## Sr2KSi4O10F in P-1
an estimate of Ce³⁺'s light (PBEsol ΔSCF and a learned potential's force constants) results
estimated Stokes shift of the Ce³⁺ emission: 0.29 eV
estimated FWHM of each of the two Ce³⁺ emission bands at 300 K: 213 meV

## Ru3Ir5 in I-4m2, (112) surface
r²SCAN results
WF: 4.93 eV

## V5Sb4 in I4/m
PBEsol results
bulk modulus B: 104 GPa

## Rb2Te2 in P-62m
r²SCAN+rVV10 results
shear modulus of elasticity: 7 GPa
Young's modulus (Y): 17 GPa

## Ti2NbC2 in C2/c, (10-1) surface
the study of adsorption in HSE06+D4 (starting from r²SCAN's structures) results
chlorine adsorption energy E_ads at the HSE06-D4 level: -2.97 eV

## MnAl2 in Immm, no spin
r²SCAN results
bulk modulus B: 158 GPa

## CdCu2SiSe4 in I-42m
r²SCAN+rVV10 results
mean atomic volume: 22.1 Å3/atom

## Ti3C2N (103) surface in Immm
PBEsol results
WF: 3.80 eV